Calculated properties

Crystal, Symmetry, Case, Theory, Remark, Result, experiment
NbHf₄S₈Te₂, "P3m1, No. 156", -, GGA-PBEsol, -, theoretical band gap 0.00 eV, -
CuFeP2, P21/m, -, PET-OMat-S (machine-learned potential), -, shear modulus (Hill average) 56.21 GPa; Young's modulus (Hill average) 148.3 GPa; Poisson's ratio (Hill average) 0.319; longitudinal speed of sound in a polycrystal 5.939 km/s; transverse speed of sound in a polycrystal 3.062 km/s; elastic Debye temperature 439.1 K, -
Pd₃S, "Cmcm, No. 63", -1% equibiaxial strain in (010), WC, -, theoretical band gap 0.00 eV, -
ordered PtSe₁.₂Te₀.₈, "P3̄m1, No. 164", [11̄00] axis strained uniaxially by -0.75%, HSE06+D3(BJ), -, theoretical band gap 0.00 eV, -
CrAgRb₂I₆, "P3̄m1, No. 164", -, HSE, -, density 4.324 g/cm³; mean distance to the nearest neighbour 3.008 Å; lattice constant a 8.128 Å; lattice constant c 7.331 Å; mean distance from the Ag site to its 6 nearest neighbours 3.044 Å, -
InGa3Al4N2As6, Cm, -, r²SCAN, -, density 4.423 g/cm³; mean distance to the nearest neighbour 2.283 Å; lattice constant a 25.10 Å; lattice constant b 3.951 Å; lattice constant c 6.985 Å; β of the conventional cell 99.66 °, -
ordered NbSe₀.₅S₀.₅, "Fmm2, No. 42", -, SevenNet-l3i5 (machine-learned potential), -, volume 17.3 Å³/atom, -
Cd₃Be₂SSe₄, "I4̄m2, No. 119", +1.5% equibiaxial strain in (001), PET-OMat-S+D3(BJ) (machine-learned potential), -, volume 22.9 Å³/atom, -
AsAl3N3Sb, Cm, -, HSE, -, theoretical band gap 0.00 eV, -
HfCuO₃, "R3̄, No. 148", -, r²SCAN, -, density of states within about 0.2 eV of the Fermi level 0.635 states/eV per atom; spin polarisation near the Fermi level -100 %; largest spin moment on one atom 0.660 μB, -
AgCoCaSi₂, "I4̄m2, No. 119", in the CaCoCuSi₂ lattice, SevenNet-0 (machine-learned potential), -, elastic constant C44 41.68 GPa; Poisson's ratio (Hill average) 0.393; longitudinal speed of sound in a polycrystal 6.376 km/s; transverse speed of sound in a polycrystal 2.681 km/s; elastic Debye temperature 360.9 K, -
tetragonal CHN, "I4mm, No. 107", at a pressure of 2 GPa, PBEsol+D3(BJ), doubtful, hole mass (harmonic mean over directions) 2.419 m_e, -
Sr₃Ge₂O₇, "I4/mmm, No. 139", -, r²SCAN, -, theoretical smallest direct gap 2.825 eV, -
ordered WVS₀.₅Te₃.₅, "P3m1, No. 156", -, r2SCAN+D3(BJ), -, formation energy -0.32 eV/atom, -
Zn₃Pd₂, "P3̄m1, No. 164", -, r²SCAN, -, density 8.538 g/cm³; mean distance to the nearest neighbour 2.533 Å; lattice constant a 4.223 Å; lattice constant c 5.149 Å; mean distance from the Zn site to its first shell of neighbours 2.751 Å, -
Ga₂Ag₂La, "I4/mmm, No. 139", -, SCAN+rVV10, -, density of states within about 0.2 eV of the Fermi level 0.502 states/eV per atom, -
Ca₃GeO, "Imma, No. 74", [100] axis strained uniaxially by -1%, HSE03, -, theoretical smallest direct gap 0.457 eV, "unstrained Ca3GeO (Imma): band gap = 0.8 eV (powder, diffuse reflectance)"
GaBaSiF, "P4/nmm, No. 129", -, GGA-PBEsol, -, formation energy -1.64 eV/atom, -
Cu2SiSe3, P21/c, -, r²SCAN, -, formation energy -0.30 eV/atom, -
RhLuH₆, "R3̄m, No. 166", -, TPSS, doubtful, mean electron effective mass 0.53 m_e, -
RhIr₂Fe, "I4̄m2, No. 119", -, v2-sregTM, -, net magnetic moment 0.80 μB/atom, -
In2AlTeSe2, Cm, -1% biaxial strain in the (001) plane, PET-OMAD-S+D3(BJ) (machine-learned potential), -, volume 27.3 Å³/atom, -
tetragonal InAgS₂, -, -, GGA-PBEsol, -, formation energy -0.44 eV/atom, -
MgLa3N, Pmmm, -3% biaxial strain in the (010) plane, HSE12s, -, volume 27.4 Å³/atom, -
IrB₂, "Pmmn, No. 59", at a pressure of 15 GPa, GGA-PBEsol, -, density of states within about 0.2 eV of the Fermi level 0.262 states/eV per atom, -
Co6PtGe4, P3m1, -, DFT-LDA, -, net magnetic moment 0.25 μB/atom, -
Li2MnGeSe4, I-42m, -, DFT-LDA, doubtful: it includes the strain energy of another functional's geometry, formation energy -0.56 eV/atom, -
Ir3Se2Te4, C2/m, -0.75% uniaxial strain along [100], r²SCAN, -, longest distance from Te to its first shell of neighbours 2.874 Å; mean transverse strain 0.252 %, -
AlZnAsSe, "R3m, No. 160", -, r²SCAN, -, theoretical smallest direct gap 2.001 eV, -
NiTiGe₄, "F222, No. 22", -, vdW-DF, doubtful: it includes the strain energy of another functional's geometry, formation energy 0.09 eV/atom, -
AuCsS₂, "Cmcm, No. 63", -, r²SCAN, -, formation energy -0.72 eV/atom, -
Ba2Rh2Zn, Immm, -, r²SCAN, -, volume 24.7 Å³/atom, -